| Formula | Symmetry | Case | Method | Calculated energy gap [eV] | expt. |
|---|---|---|---|---|---|
| orthorhombic CuGeO$_{2}$ | Cmc2$_{1}$ | - | rev-vdW-DF2 | 0.00 | - |
| hexagonal WSSe | P$\bar{6}$m2 | - | r2SCAN meta-GGA | 0.92 | WSSe (P3m1): optical gap = 1.89 eV (film, 1 layer, 4 K, reflectance contrast and photoluminescence) |
| rhombohedral CdSiO$_{3}$ | R32 | keeping the ZnSiO$_{3}$ lattice | GGA-PBE | 2.71 | unstrained CdSiO3 (P21/c): band gap = 5.1 eV (powder, 10 K, synchrotron UV-VUV luminescence excitation edge) |
| 2H-SiC | P6$_{3}$mc | initialized in the wurtzite phase | HSE06 hybrid DFT | 3.18 | band gap = 3.2 eV (2H) |
| monoclinic Pt$_{2}$TaSe$_{4}$Te$_{2}$ | C2/m | keeping the VPt$_{2}$Se$_{4}$Te$_{2}$ lattice | DFT-LDA | 0.00 | - |
| orthorhombic WSnO$_{5}$ | Pmn2$_{1}$ | (010)-plane biaxial strain: -4.5%, cell clamped out of plane | r2SCAN meta-GGA | 1.33 | - |
| orthorhombic Sn$_{2}$In$_{3}$Ag$_{3}$ | Pmm2 | P = 4 GPa | DFT-LDA | 0.00 | - |
| orthorhombic BC$_{2}$N | P222$_{1}$ | (010) plane strained biaxially by -1.6% | rev-vdW-DF2 | 2.30 | unstrained BC2N (phase not stated): band gap = 2.1 eV (indirect, high-resolution EELS) |
| NiAuAg6In4 | Cm | -2% biaxial strain in the (010) plane | GGA-PBEsol | 0.00 | - |
| trigonal ordered Ge$_{0.5}$Si$_{0.5}$C | P3m1 | (11$\bar{2}$0) plane strained biaxially by +2.4% | HSE06 hybrid DFT | 2.91 | - |
| rhombohedral ordered Sc$_{0.5}$Ga$_{0.5}$N | R$\bar{3}$m | - | PBE0 | 3.40 | - |
| cubic TaP | Fm$\bar{3}$m | - | WC | 0.00 | TaP (I41md): band gap = 0 eV (metallic, no gap) |
| tetragonal rutile VO$_{2}$ | - | (001) plane strained biaxially by +2% | WC | 0.00 | unstrained VO2 (phase not stated): band gap = 0.6 eV (insulating phase) |
| monoclinic Zn$_{2}$SiGeP$_{4}$ | Pc | (010) plane strained biaxially by +3.6% | RPBE | 0.88 | - |
| tetragonal LuLaMgO$_{4}$ | I4mm | P = 3 GPa | TASK | 4.27 | - |
| tetragonal Hf$_{2}$CaSrO$_{6}$ | P4/mmm | P = 3 GPa | HSE06@PBE | 5.56 | - |